We ran DFT-PBE on Sn$_2$GeSeTe$_2$ [P3m1] and found that its bulk modulus B is 30 GPa. When ZrNiGeSi [Pmn2$_1$] is calculated with DFT-PBEsol, the mean atomic volume is 15 Å^3/atom. When NaMgAs [P4/nmm] (-0.5% axial strain in the [100] direction) is calculated with DFT-PBEsol, the energy relative to the unstrained structure is 0.173 meV atom⁻¹ and the stress along the uniaxial loading direction (positive for tension) is -0.380 GPa. When Cu$_2$GaAlO$_4$ [Pnnm] (-4.5% biaxial strain in (001), no Poisson relaxation) is calculated with DFT-PBEsol (remark: doubtful), the direction-averaged hole mass m$_h$ (harmonic mean) is 2.136 mₑ. When ordered In$_{0.5}$Ga$_{0.5}$P [Pmn2$_1$] (+1.5% [001]/[100] shear strain) is calculated with GFN1-xTB (tight binding), the energy relative to the unstrained structure is 0.468 meV atom⁻¹ and the shear stress component is 0.402 GPa. We ran SevenNet-0 (machine-learned potential) on Ta$_3$AlC$_2$ [P6$_3$/mmc] and found that its mean atomic volume is 13 Å^3/atom. When it is measured, the volume is 13.32 Å³/atom (293 K, diffraction). When Ga$_2$AlP$_3$ [Cmc2$_1$] (Cmc21 ordering, 33% unlike pairs) is calculated with DFT-PBEsol, the ΔE$_f$ is -0.5 eV per atom. When Sn$_2$Zn$_5$S$_6$Se [R3m] is calculated with SevenNet-l3i5 (machine-learned potential), the mean atomic volume is 24 Å^3/atom. We ran MS2 on PtPd$_3$SiGe$_3$ [Pm] and found that its calculated E$_{gap}$ is 0.0 eV. When AlInN2 [Cm] (-0.75% biaxial strain in the (001) plane) is calculated with DFT-r2SCAN, the static dielectric constant is 10. We ran DFT (LDA) on WTaS$_3$Se [P3m1] and found that its average DOS within approximately ±0.4 eV of the Fermi level is 0.350 states/eV per atom. We ran PBE+D3(BJ) on TaMoS4 [P-6m2] (+1% biaxial strain in the (0001) plane) and found that its a is 3.258 Å, its lattice parameter c is 11.97 Å, its D$_{calc}$ is 6.112 g cm⁻³, its nearest-neighbor distance averaged over all atoms is 2.440 Å, its shortest Mo–neighbor distance in the first coordination shell is 2.423 Å and its maximum first-shell bond length around molybdenum is 2.423 Å. When CdHgSSe [P3m1] (+1% biaxial strain parallel to (0001)) is calculated with Stillinger-Weber (force field), the mean atomic volume is 27 Å^3/atom. We ran DFT-r2SCAN on a 2D sheet of SnO and found that its electron affinity (EA) is 2.4 eV. When rutile GeO$_2$ [P4$_2$/mnm] (+1% biaxial strain parallel to (001)) is calculated with HSE06@PBE, the calculated E$_{gap}$ is 2.9 eV. When unstrained GeO2 (rutile, P42/mnm) is measured, the band gap is 4.68 eV. When CaCoSi$_2$O$_6$ pyroxene (+2% axial strain in the [010] direction) is calculated with DFT-r2SCAN, the mean atomic volume is 11 Å^3/atom. In experiments on unstrained CaCoSi2O6 (C2/c), the volume is 11.09 Å³/atom (diffraction). We ran DFT-PBEsol on CuAlCl$_4$ [Cmmm] and found that its D$_{calc}$ is 3.131 g cm⁻³, its nearest-neighbor distance averaged over all atoms is 2.334 Å, its a is 7.786 Å, its unit-cell edge length b is 9.118 Å, its lattice parameter c is 3.471 Å and its average nearest-neighbor distance at the 6-coordinate Al site is 2.345 Å. When PtNiGeSi [Pmn21] (-1.5% uniaxial strain along [010]) is calculated with DFT-PBEsol, the calculated E$_{gap}$ is 0.0 eV. When GaAlP2 [P3m1] is calculated with DFT-PBE, the a is 3.884 Å, the lattice parameter c is 6.389 Å, the D$_{calc}$ is 3.155 g cm⁻³ and the nearest-neighbor distance averaged over all atoms is 2.382 Å. When Zr$_5$Mn$_5$Si$_6$ [P31m] is calculated with DFT-PBEsol (remark: doubtful: it includes the strain energy of another functional's geometry), the ΔE$_f$ is -0.5 eV per atom. When AuHgH$_3$ [Pm-3m] is calculated with DFT-r2SCAN, the mean atomic volume is 12 Å^3/atom. When ordered Al$_{0.75}$In$_{0.25}$As [P-43m] is calculated with GW (G0W0@PBE), the calculated E$_{gap}$ is 1.9 eV. We ran r2SCAN+D3(BJ) on SbSI [Pnma] and found that its CBM effective mass is 0.35 mₑ. We ran DFT-PBEsol on GaSb [Cmcm] and found that its ΔE$_f$ is 0.0 eV per atom. In experiments on GaSb (F-43m), the formation enthalpy is -41.84 kJ/mol (298 K).